DFT results

r2SCAN+rVV10 predicts that SnGeS3 (R-3) (remark: doubtful: it relaxed to a cell whose proportions differ from the given one's by over 8%; without LO-TO splitting) has a highest Γ-point phonon frequency of 333 1/cm. As measured, SnGeS3 (P21/c) has a highest zone-centre phonon of 432 cm⁻¹ (single crystal, 4.2 K, unpolarised Raman scattering).

optB88-vdW gives rhombohedral graphite (C) (1.5 GPa) (remark: doubtful: the k-mesh, or the interpolation on it, may be too coarse; without LO-TO splitting) a highest Γ-point phonon frequency of 1554 1/cm. Measurements on C (diamond, Fd-3m) at ambient pressure find a highest zone-centre phonon of 1332 cm⁻¹ (single crystal, Raman).

r2SCAN+D3(BJ) gives BiSb3Se4Te2 (Pm) (remark: without LO-TO splitting) a highest Γ-point phonon frequency of 192 1/cm.

DFT-r2SCAN predicts that Cu2EuSrAs2 (P-3m1) (with the lattice vectors of SrCaCu2As2) (remark: without LO-TO splitting) has a highest Γ-point phonon frequency of 217 1/cm.